DFT results

Calculations on Au [Fm-3m] with SevenNet-l3i5 (machine-learned potential) yield a Hill-averaged shear modulus G_H of 9.85 GPa, a Young's modulus E in the Hill approximation of 28.87 GPa, a c11 of 154.2 GPa, a c12 of 131.5 GPa, a c44 of 8.96 GPa and a Poisson's ratio from the Hill-averaged bulk and shear moduli of 0.465. In the lab, it shows a shear modulus of 28.5 GPa (polycrystal, hard-drawn), a Young's modulus of 74.5 GPa (polycrystal, cast), a C11 of 192.5 GPa (single crystal, 300 K), a C12 of 157 GPa (fcc, single crystal, 298 K), a C44 of 43.6 GPa (fcc, single crystal) and a Poisson's ratio of 0.42 (fcc, as drawn).
With PBEsol, we obtain for fluorite CdF2 [#225] (on the lattice of HgF2) a Hill-averaged shear modulus G_H of 19.91 GPa, a Young's modulus E in the Hill approximation of 54.59 GPa, a c11 of 138.9 GPa, a c12 of 36.14 GPa and a c44 of 9.22 GPa. When unstrained CdF2 (Fm-3m) is measured, the shear modulus is 33 GPa. When unstrained CdF2 (cubic, Fm-3m) is measured, the C11 is 184 GPa. When unstrained CdF2 (fluorite, Fm-3m) is measured, the C12 is 66.74 GPa (single crystal, 300 K, ultrasonic) and the C44 is 22 GPa (single crystal, 295 K).
Calculations on cubic IrRh3Al4 [#229] with PET-OMAD-S (machine-learned potential) yield a Hill-averaged shear modulus G_H of 103.6 GPa, a Young's modulus E in the Hill approximation of 264.9 GPa, a highest Γ-point phonon frequency of the simulation cell of 339.2 cm^-1, a mixing enthalpy with respect to Pm-3m IrAl and Pm-3m RhAl of -3.534 meV per atom, a Poisson's ratio from the Hill-averaged bulk and shear moduli of 0.279 and a v_L (polycrystal) of 5.935 km/s.
With PET-OMAD-S (machine-learned potential), we obtain for zincblende BeSe a Hill-averaged shear modulus G_H of 51.22 GPa, a Young's modulus E in the Hill approximation of 125.4 GPa, a c11 of 123.9 GPa, a c12 of 51.58 GPa, a c44 of 64.70 GPa and a highest Γ-point phonon frequency of the simulation cell of 601.2 cm^-1.
With PBEsol, we obtain for rhombohedral CdPtF6 [#148] a Hill-averaged shear modulus G_H of 15.33 GPa, a Young's modulus E in the Hill approximation of 39.21 GPa, a c11 of 43.17 GPa, a c12 of 11.85 GPa and a c13 of 28.78 GPa.
With PBEsol, we obtain for InP a Hill-averaged shear modulus G_H of 32.03 GPa, a Young's modulus E in the Hill approximation of 82.80 GPa, a c11 of 94.40 GPa, a c12 of 52.69 GPa and a c44 of 42.69 GPa. Experiment gives it a shear modulus of 34 GPa, a Young's modulus of 95 GPa (polycrystal), a C11 of 101.1 GPa, a C12 of 56.1 GPa and a C44 of 44.2 GPa (zinc blende, 300 K).
Calculations on c-BN with PBE yield a Hill-averaged shear modulus G_H of 382.2 GPa, a Young's modulus E in the Hill approximation of 855.5 GPa, a c11 of 781.6 GPa, a c12 of 170.9 GPa and a c44 of 444.1 GPa. Measurements on BN (F-43m) find a shear modulus of 409 GPa (cubic), a Young's modulus of 850 GPa (cubic, polycrystal, bulk, 100 nm indent depth, nanoindentation), a C11 of 820 GPa (cubic, 298 K), a C12 of 190 GPa (cubic, 298 K) and a C44 of 480 GPa (cubic).
Calculations on Al3P2N [P3m1] with LDA yield a Hill-averaged shear modulus G_H of 50.42 GPa, a Young's modulus E in the Hill approximation of 130.7 GPa, a c11 of 171.0 GPa, a c12 of 68.69 GPa, a c13 of 61.68 GPa and a c33 of 242.4 GPa.
With PBEsol, we obtain for ZrNiSn half-Heusler a Hill-averaged shear modulus G_H of 79.51 GPa, a Young's modulus E in the Hill approximation of 199.3 GPa, a c11 of 257.6 GPa, a c12 of 72.98 GPa and a c44 of 71.95 GPa. In the lab, it shows a shear modulus of 75.1 GPa (half-Heusler, isotropic polycrystal, printed as c44, RUS) and a Young's modulus of 214 GPa (half-Heusler, polycrystal, RUS).
Calculations on chalcopyrite CuGaSe2 [#122] with PBEsol yield a Hill-averaged shear modulus G_H of 30.75 GPa, a Young's modulus E in the Hill approximation of 80.58 GPa, a c11 of 96.44 GPa, a c12 of 57.96 GPa, a c13 of 57.95 GPa and a c33 of 95.76 GPa.
Calculations on tetragonal SnGeSi4 [#119] with LDA yield a Hill-averaged shear modulus G_H of 55.43 GPa, a Young's modulus E in the Hill approximation of 135.6 GPa, a c11 of 163.6 GPa, a c12 of 27.65 GPa and a c13 of 53.57 GPa.
With PET-OMAD-S (machine-learned potential), we obtain for cubic NiAsSe [#198] a Hill-averaged shear modulus G_H of 55.69 GPa, a Young's modulus E in the Hill approximation of 143.3 GPa, a c11 of 200.6 GPa, a c12 of 67.58 GPa, a c44 of 49.46 GPa and a Poisson's ratio from the Hill-averaged bulk and shear moduli of 0.287.
Calculations on trigonal TiSiC2 [#156] with MACE-MPA-0 (machine-learned potential) yield a Hill-averaged shear modulus G_H of 54.76 GPa, a Young's modulus E in the Hill approximation of 147.0 GPa, a c11 of 284.9 GPa, a c12 of 125.7 GPa, a c13 of 134.8 GPa and a c33 of 143.9 GPa.
With PBE, we obtain for RbKCl2 [P4/mmm] a Hill-averaged shear modulus G_H of 8.40 GPa, a Young's modulus E in the Hill approximation of 21.34 GPa, a highest Γ-point phonon frequency of the simulation cell of 135.1 cm^-1, a mixing enthalpy with respect to Fm-3m KCl and Fm-3m RbCl of 8.376 meV per atom, a Poisson's ratio from the Hill-averaged bulk and shear moduli of 0.270 and a v_L (polycrystal) of 3.391 km/s. In experiments on K0.5Rb0.5Cl (alloy, rock salt, Fm-3m), the shear modulus is 8.34 GPa (300 K, Hill average from single-crystal constants, resonance), the Poisson's ratio is 0.288 (300 K, Hill average from single-crystal constants, resonance) and the longitudinal speed of sound is 3.393 km/s (300 K, Hill average from single-crystal constants, resonance).
Calculations on trigonal SrSi2 [#164] with PET-OMat-S (machine-learned potential) yield a Hill-averaged shear modulus G_H of 38.44 GPa, a Young's modulus E in the Hill approximation of 93.06 GPa, a c11 of 115.9 GPa, a c12 of 41.43 GPa, a c13 of 23.91 GPa and a c33 of 83.01 GPa.
With PET-OMAD-S (machine-learned potential), we obtain for gamma''-NbNi3 a Hill-averaged shear modulus G_H of 98.62 GPa, a Young's modulus E in the Hill approximation of 256.1 GPa, a c11 of 305.7 GPa, a c12 of 176.5 GPa, a c13 of 155.7 GPa and a c33 of 315.9 GPa.
With PET-OMAD-S (machine-learned potential), we obtain for rhombohedral KLuS2 [#166] a Hill-averaged shear modulus G_H of 19.27 GPa, a Young's modulus E in the Hill approximation of 50.33 GPa, a c11 of 68.04 GPa, a c12 of 35.24 GPa, a c13 of 28.74 GPa and a c33 of 67.68 GPa.
With GFN1-xTB (tight binding), we obtain for cubic ordered AlAs0.25P0.75 [#215] a Hill-averaged shear modulus G_H of 35.77 GPa, a Young's modulus E in the Hill approximation of 91.62 GPa, a highest Γ-point phonon frequency of the simulation cell of 379.9 cm^-1, a mixing enthalpy with respect to F-43m AlAs and F-43m AlP of -21.69 meV per atom, a Poisson's ratio from the Hill-averaged bulk and shear moduli of 0.281 and a Vickers hardness predicted by an empirical model of 5.401 GPa.
With PBEsol, we obtain for B1 CdS a Hill-averaged shear modulus G_H of 38.61 GPa, a Young's modulus E in the Hill approximation of 100.5 GPa, a total energy per atom referenced to the wurtzite (B4) structure of 84.91 meV per atom, a Poisson's ratio from the Hill-averaged bulk and shear moduli of 0.301, a v_L (polycrystal) of 4.716 km/s and a transverse elastic wave velocity in the polycrystal of 2.515 km/s. When CdS (P63mc) is measured, the transverse speed of sound is 1.76 km/s. When CdS (hexagonal, P63mc) is measured, the shear modulus is 15 GPa (polycrystal, 293 K), the Young's modulus is 42 GPa (polycrystal, 293 K) and the Poisson's ratio is 0.38 (polycrystal, 293 K). When CdS (hexagonal, point group 6mm, P63mc) is measured, the longitudinal speed of sound is 4.5 km/s (single crystal, extensional mode).
Calculations on antifluorite Na2Se with PET-OMAD-S (machine-learned potential) yield a Hill-averaged shear modulus G_H of 13.85 GPa, a Young's modulus E in the Hill approximation of 34.69 GPa, a c11 of 42.26 GPa, a c12 of 13.82 GPa, a c44 of 13.62 GPa and a Poisson's ratio from the Hill-averaged bulk and shear moduli of 0.252.
With PET-OMat-S (machine-learned potential), we obtain for D022 TaNi3 [#139] a Hill-averaged shear modulus G_H of 90.28 GPa, a Young's modulus E in the Hill approximation of 238.8 GPa, a c11 of 300.6 GPa, a c12 of 201.8 GPa, a c13 of 176.4 GPa and a c33 of 310.8 GPa.
Calculations on CaAl2Si2-type BaMg2As2 with PBEsol yield a Hill-averaged shear modulus G_H of 34.97 GPa, a Young's modulus E in the Hill approximation of 84.77 GPa, a c11 of 92.91 GPa, a c12 of 27.55 GPa and a c13 of 27.31 GPa.
Calculations on hexagonal HfMoN2 [#187] with SevenNet-l3i5 (machine-learned potential) yield a Hill-averaged shear modulus G_H of 106.4 GPa, a Young's modulus E in the Hill approximation of 291.8 GPa, a c11 of 487.4 GPa, a c12 of 302.1 GPa, a c13 of 315.6 GPa and a c33 of 550.2 GPa.
With PBEsol, we obtain for cubic RbAg3Br4 [#221] a Hill-averaged shear modulus G_H of 10.16 GPa, a Young's modulus E in the Hill approximation of 27.82 GPa, a highest Γ-point phonon frequency of the simulation cell of 212.8 cm^-1, a Poisson's ratio from the Hill-averaged bulk and shear moduli of 0.369, a v_L (polycrystal) of 2.932 km/s and a transverse elastic wave velocity in the polycrystal of 1.335 km/s.
Calculations on rocksalt MgS [#225] (+3% uniaxial strain along [110]) with PBEsol yield a Hill-averaged shear modulus G_H of 52.23 GPa, a Young's modulus E in the Hill approximation of 126.5 GPa, a strain-induced change in total energy of 6.027 meV per atom, a uniaxial stress σ (positive in tension) of 3.684 GPa and a Poisson's ratio from the Hill-averaged bulk and shear moduli of 0.211.
With SevenNet-l3i5 (machine-learned potential), we obtain for trigonal Hf2ZrC2N [#164] a Hill-averaged shear modulus G_H of 139.5 GPa, a Young's modulus E in the Hill approximation of 349.2 GPa, a c11 of 422.6 GPa, a c12 of 147.5 GPa, a c13 of 142.4 GPa and a c33 of 404.3 GPa.
Calculations on B2NP [P-4m2] (+4.5% uniaxial strain along [001]) with PBEsol yield a Hill-averaged shear modulus G_H of 202.8 GPa, a Young's modulus E in the Hill approximation of 458.5 GPa, a c11 of 503.5 GPa, a c12 of 28.47 GPa and a c13 of 76.18 GPa.
With LDA, we obtain for cubic ordered HgTe0.25S0.75 [#215] a Hill-averaged shear modulus G_H of 14.35 GPa, a Young's modulus E in the Hill approximation of 39.90 GPa, a highest Γ-point phonon frequency of the simulation cell of 259.9 cm^-1, a mixing enthalpy with respect to F-43m HgTe and F-43m HgS of 23.66 meV per atom, a Poisson's ratio from the Hill-averaged bulk and shear moduli of 0.391 and a v_L (polycrystal) of 3.163 km/s.
With PET-OMAD-S (machine-learned potential), we obtain for AlB2-type NbB2 [P6/mmm] (at 6 GPa) a Hill-averaged shear modulus G_H of 203.4 GPa, a Young's modulus E in the Hill approximation of 484.1 GPa, a c11 of 560.1 GPa, a c12 of 115.0 GPa, a c13 of 160.9 GPa and a c33 of 372.2 GPa. In the lab, NbB2 (P6/mmm) at ambient pressure shows a Young's modulus of 630 GPa.
Calculations on rhombohedral Ta2NbB6 [#166] with PBEsol yield a Hill-averaged shear modulus G_H of 221.2 GPa, a Young's modulus E in the Hill approximation of 537.5 GPa, a highest Γ-point phonon frequency of the simulation cell of 810.9 cm^-1, a mixing enthalpy with respect to P6/mmm TaB2 and P6/mmm NbB2 of -3.619 meV per atom, a Poisson's ratio from the Hill-averaged bulk and shear moduli of 0.215 and a v_L (polycrystal) of 7.589 km/s.
Calculations on cubic ordered Al0.25Ga0.75P [#215] with PET-OMAD-S (machine-learned potential) yield a Hill-averaged shear modulus G_H of 44.36 GPa, a Young's modulus E in the Hill approximation of 112.2 GPa, a highest Γ-point phonon frequency of the simulation cell of 420.2 cm^-1, a mixing enthalpy with respect to F-43m GaP and F-43m AlP of 2.855 meV per atom, a Poisson's ratio from the Hill-averaged bulk and shear moduli of 0.265 and a Vickers hardness predicted by an empirical model of 6.699 GPa.
Calculations on rocksalt ScP [#225] with PET-OMAD-S (machine-learned potential) yield a Hill-averaged shear modulus G_H of 58.77 GPa, a Young's modulus E in the Hill approximation of 147.6 GPa, a c11 of 240.7 GPa, a c12 of 30.80 GPa, a c44 of 39.03 GPa and a highest Γ-point phonon frequency of the simulation cell of 330.4 cm^-1.